Calculated properties

r2SCAN run on cubic LaInPb6 (No. 225) finished: bulk modulus = 47 GPa
r2SCAN run on monoclinic W4Mo4Re3Si22 (No. 8) finished: bulk modulus = 231 GPa
PBEsol run on tetragonal BaZr4Tc3Bi (No. 129) finished: net magnetic moment = 0.00 μB per atom
r2SCAN run on tetragonal Sc35GeN31 (No. 99) finished: bulk modulus = 177 GPa
r2SCAN+rVV10 run on monoclinic LiY2AgTe4 (No. 10), neutral vacancy on the Te sublattice, Te-rich limit finished: formation energy = 2.78 eV
r2SCAN run on tetragonal palladium monoselenide (PdSe) (No. 131) finished: volume = 21.9 Å³ per atom [experiment: PdSe (P42/mbc): volume = 19.50 Å³/atom (153 K, diffraction)]
HSE06 run on orthorhombic strontium thioaluminate (SrAl2S4) (No. 66) finished: calculated least direct gap = 2.69 eV, calculated band gap with spin-orbit coupling = 2.40 eV
r2SCAN run on tetragonal Na3AgAl4O8(112) (No. 81) finished: surface energy = 1.62 J/m²
HSE06 run on triclinic Gd12Mg3Al10Si6O48 (No. 1) finished: calculated least direct gap = 4.92 eV
r2SCAN+rVV10 run on tetragonal Mg2Sc3S5 (No. 139), face: (0 0 1) finished: mean surface energy of the equilibrium shape = 0.73 J/m², share of the equilibrium shape on its main form of face = 57 %, flatness of the equilibrium shape = 1.19, elongation of the equilibrium shape = 1, sphericity of the equilibrium shape = 0.82, formation energy of a 5 nm particle = -1.838 eV per atom
r2SCAN run on tetragonal BeZnSi2As4 (No. 121) finished: shear modulus = 56 GPa, Young's modulus = 137 GPa
r2SCAN+rVV10 run on rhombohedral Hf2TeI2(0001) (No. 160) finished: work function = 3.03 eV